Simulation summary

vdW-DF3-opt2 gives gadolinium ferrite perovskite a lattice constant a of 5.645 Å, a lattice constant b of 7.616 Å and a lattice constant c of 5.307 Å. Experiment gives it a = 5.578 Å (powder XRD, on the paper's own axes).